Simulation summary

Formula; Symmetry; System; Theory; Result; experiment
Y2CrN; R-3m; +3% biaxial strain in the (0001) plane, other dimensions held; DFT (r2SCAN); min. optical phonon freq. at Γ (imag. as negative) 72.05 cm⁻¹; -
fluorite-type Al2Au; -; (111) in-plane biaxial strain of -1.5%; hybrid DFT (HSE06); min. optical phonon freq. at Γ (imag. as negative) 230.5 cm⁻¹; -
cubic ZnSe; -; (110) in-plane biaxial strain of +2%; DFT (PBEsol); "min. optical phonon freq. at Γ (imag. as negative) 195.9 cm⁻¹; average lattice thermal conductivity at 300 K 16.25 W/mK; isotopically pure lattice thermal conductivity κ_pure at 300 K, averaged over x, y and z 17.11 W/mK"; unstrained ZnSe (F-43m): thermal conductivity = 19 W/(m K) (300 K)
InPd6V; P4/mmm; -; DFT (PBEsol); min. optical phonon freq. at Γ (imag. as negative) 93.41 cm⁻¹; -
V2CP2; C2/m; -; r²SCAN+D3(BJ); min. optical phonon freq. at Γ (imag. as negative) 155.7 cm⁻¹; -
Cs2Ca2AsBi; P4mm; -; PET-OMAD-S (machine-learned potential); "min. optical phonon freq. at Γ (imag. as negative) 37.72 cm⁻¹; average lattice thermal conductivity at 300 K 0.849 W/mK; phonon thermal conductivity κ_ph in the plane normal to c at 300 K 1.089 W/mK; phonon thermal conductivity along the c-axis at 300 K 0.368 W/mK; isotopically pure lattice thermal conductivity κ_pure at 300 K, averaged over x, y and z 0.858 W/mK"; -
CuPt6Sb; Fm-3m; -; DFT (PBEsol); "min. optical phonon freq. at Γ (imag. as negative) 27.83 cm⁻¹; λ_ep 0.344; electron mean free path at 300 K 6.659 nm"; -
GaInS3; Cmc2_1; -; MACE-MPA-0+D3(BJ) (machine-learned potential); min. optical phonon freq. at Γ (imag. as negative) 45.38 cm⁻¹; -